* cubic HfOS in P2₁3, cubic: DFT (PBE) theoretical band gap 2.88 eV
* monoclinic ordered Hf₀.₁₂₅Ti₀.₈₇₅Si₀.₈₇₅Ge₀.₁₂₅ in Pm, monoclinic, (001) plane strained biaxially by +4.5%: r2SCAN meta-GGA lattice constant a 6.885 Å, lattice constant b 3.827 Å, lattice constant c 9.844 Å, density 5.011 g/cm³, mean distance to the nearest neighbour 2.531 Å, shortest distance from Ge to its first shell of neighbours 2.528 Å
* InAl2As3 in Imm2: DFT (PBE) theoretical smallest direct gap 0.884 eV
* monoclinic Ta₄Co₆AgCu in Cm, monoclinic: r2SCAN meta-GGA density of states within about 0.4 eV of the Fermi level 1.157 states/eV per atom
* calcite-type ScBO3 in R-3c: DFT (PBEsol) bulk modulus 172 GPa [experimental value: bulk modulus = 166 GPa (synchrotron powder XRD in a diamond anvil cell at room temperature)]
* GeSi3 in R3m, at 1 GPa: DFT-LDA volume 19.9 Å³ per atom
* monoclinic GeSi₂ in C2/m, monoclinic: DFT-LDA volume 20.2 Å³ per atom
* hcp Os, external pressure of 7.5 GPa: r2SCAN meta-GGA volume 13.8 Å³ per atom [experimental value: Os (P63/mmc) at ambient pressure: volume = 13.99 Å³/atom (diffraction)]
* monoclinic PdMoTe₄ in P2/m, monoclinic, lattice fixed to that of PtMoTe₄: r2SCAN+rVV10 mean distance to the nearest neighbour 2.708 Å, mean distance from the Pd site to its 6 nearest neighbours 2.730 Å
* cubic HfSn₃Se₈ in Pm3̄m, cubic: DFT (PBE) density of states within about 0.4 eV of the Fermi level 0.737 states/eV per atom
* orthorhombic NbRu in Cmmm, orthorhombic: PET-OMat-S (machine-learned potential) energy of formation -0.05 eV per atom
* SnC in P63mc, +1.5% uniaxial strain along [1-100]: DFT (PBEsol) hole mass (harmonic mean over directions) 0.205 m_e, energy relative to the unstrained cell 2.447 meV/atom, uniaxial stress, positive in tension 3.504 GPa